Calculated properties

crystal	space group	case	theory	computed band gap [eV]	measured
HfRhAu2	P4/mmm	-	BEEF-vdW	0.00	-
Li2TeI6	P-31m	-	HSE06+D3	2.54	-
ScGa2AlN4	P-42m	-0.8% biaxial strain in the (100) plane	WC	2.48	-
RbH2I	Pmmn	-	PBEsol0	6.16	-
Li1 Se3 Ta1	R3c	-	hybrid DFT (HSE06)	1.35	-
F6 Se1 Sr1	C2/m	-	hybrid DFT (HSE06)	5.98	-
Ag1 Ru1	Pmma	-	HSEsol	0.00	-
K3 Rb3 S2 Se3 Te1	R3	uniaxially strained by +1.5% along [1-100]	hybrid DFT (HSE06)	1.79	-
Ag1 Sc1 Se1 Te1	R-3m	-	DFT-LDA	0.87	-
Co1 Mo1 Pt1 Ta1	P-1	-	DFT (PBEsol)	0.00	-
delafossite CuGaO2	R-3m	-	WC	0.92	band gap = 2.55 eV (powder, optical absorption)
ordered Sc0.4Ga0.2Al0.4N	R3m	keeping the Sc2InAl2N5 lattice	DFT (PBEsol)	0.72	-